AuNbF6 [Fm-3m] | GGA-PBEsol | ε(0): 7.4
In2AlAs2P [Cm] | GGA-PBEsol | lowest q = 0 optical phonon frequency ν_opt (minus sign if imaginary): 58.29 1/cm
fct iron platinum | MACE-MPA-0 (machine-learned potential) | atomic volume: 14.1 Å3/atom; vs observed: volume 13.80 Å³/atom (diffraction)
ordered InP0.8Sb0.2 [Imm2] | HISS+SOC | computed VBM–CBM gap: 1.01 eV
WFeCoSi [F-43m] | optB88-vdW | formation energy: -0.07 eV/atom
Zr2AuB2 [Cmmm], on the lattice of Ti2AuB2 | r²SCAN | computed VBM–CBM gap: 0.00 eV
Mg2NiAg3 [R-3m] | DFT-LDA | electronic density of states near the Fermi level (within about 0.2 eV): 0.448 states/eV per atom
Ga2Al2N3As [P3m1], at 10 GPa | HSE | electronic density of states near the Fermi level (within about 0.2 eV): 0.074 states/eV per atom
Cd3Hg2Zn3S8 [P3m1], -2% biaxial strain in the (0001) plane | PET-MAD-S 1.6+D3(BJ) (machine-learned potential) (remark: without LO-TO splitting) | highest Γ-point phonon frequency: 351 1/cm
HfAuAl [F-43m] | GGA-PBEsol | ν_H: 0.297 | longitudinal sound velocity v_l (polycrystalline): 4.440 km s⁻¹ | transverse sound velocity v_t of the polycrystalline aggregate: 2.385 km s⁻¹ | elastic-constant Debye temperature T_D: 291.6 K
Ba3Mg2Cu2P4 [P-3m1] | HSE12s | computed VBM–CBM gap: 0.85 eV
Ta2WMo2C5 [P3m1] | HSE | electronic density of states near the Fermi level (within about 0.2 eV): 0.328 states/eV per atom
ordered Cd0.5Zn0.5S0.25Se0.75 [Amm2] | r²SCAN | atomic volume: 24.8 Å3/atom
Cs3WO3F3 [R3] | PET-OMat-S (machine-learned potential) | bulk modulus B_0: 27 GPa
magnesium cyanamide (MgCN2) [P6_3/mmc], sheared by +1.5% between the [1-100] and [11-20] axes | B1WC | computed E_g (direct): 5.256 eV
AlB2N3 [Cm] | DD-r2SCANH | computed VBM–CBM gap: 4.79 eV
Cd2Ni3Si [R-3m], at the lattice parameters of Mg2Ni3Si | r²SCAN | lowest q = 0 optical phonon frequency ν_opt (minus sign if imaginary): 128.1 1/cm
MoFe2Al [Fm-3m] | PET-OMat-S (machine-learned potential) (remark: not the ground state) | formation energy: -0.19 eV/atom
Ba2SrCaCu [P4/mmm] | HISS+SOC | electronic density of states near the Fermi level (within about 0.2 eV): 0.919 states/eV per atom
ordered Mg0.2Hg0.8S0.2Te0.8 [Imm2], -1% uniaxial strain parallel to [001] | HSE | computed VBM–CBM gap: 0.33 eV
W3Te [Pm-3n] | DFT-LDA | computed VBM–CBM gap: 0.00 eV
C49 zirconium disilicide, external pressure of 6 GPa | GGA-PBEsol | electronic density of states near the Fermi level (within about 0.2 eV): 0.202 states/eV per atom
Ru2NiAl3 [P4/mmm] | HSE12 | electronic density of states near the Fermi level (within about 0.2 eV): 0.217 states/eV per atom
BaAl2Se2Te2 [Cccm], -2% uniaxial strain along [100] | r²SCAN | maximum first-shell bond length around barium: 3.576 Å | average Poisson strain: 0.571 %